a (1 0 0)-oriented orthorhombic Cs2SbTl surface (No. 44) (9.2 Å thin film) was studied in HISS+SOC, where its computed band gap equals 1.06 eV.

a (10-10)-oriented rhombohedral AuCoS2 surface (No. 166) (5.7 Å thin film) was studied in DFT-PBEsol, where its computed band gap equals 0.00 eV.

a (11-20)-oriented rhombohedral AsCuSSi surface (No. 160) (9.4 Å thin film) was studied in v2-sregTM, where its computed band gap equals 0.38 eV.

a (11-20)-oriented rhombohedral GdSe2Tl surface (No. 166) (8.3 Å thin film) was studied in DFT-HSE06, where its computed band gap equals 2.09 eV.

cubic Ga12Mn (No. 204) was studied in HSE12s, where its computed band gap equals 0.00 eV.

Within vdW-DF-C09, the (010) surface of Ag3O4 (P21/c) (4.6 Å film) is found to have a computed band gap of 0.00 eV.

a (1 0 0)-oriented tetragonal AgPd2Sr2 surface (No. 127) (11.1 Å thin film) was studied in DFT-HSE06, where its computed band gap equals 0.00 eV.

Within DFT-PBEsol, a (1 0 0)-oriented tetragonal BaGa2Ni2 surface (No. 139) (8.3 Å thin film) is found to have a computed band gap of 0.00 eV.

hexagonal GeRhTi (No. 194) was studied in DFT-HSE06, where its computed band gap equals 0.00 eV.

Within PBE0, Sn2Si5C (I-4) is found to have a computed band gap of 1.50 eV.

Within HISS, a (1 0 0)-oriented monoclinic Li2MnO6Te surface (No. 5) (7.1 Å thin film) is found to have a computed band gap of 3.69 eV.

The (110) surface of Co2NiAl3 (P4/mmm) (8.0 Å film) was studied in DFT-HSE06, where its computed band gap equals 0.00 eV.

WTe2 (Pnma) was studied in r2SCAN+SOC, where its computed band gap equals 0.00 eV. In the lab, WTe2 (6-layer polytype, Pmn21) shows a band gap of 0.03 eV (film, doped, 2 layers, 10 K, ARPES).

Within DFT-HSE06, a (0001)-oriented hexagonal In2IrZn surface (No. 194) (8.6 Å thin film) is found to have a computed band gap of 0.00 eV.

Within DFT-HSE06, tetragonal Hf5PtZn4 (No. 123) is found to have a computed band gap of 0.00 eV.

Within DFT-HSE06, a (11-20)-oriented rhombohedral GeNiO3 surface (No. 148) (9.9 Å thin film) is found to have a computed band gap of 3.62 eV.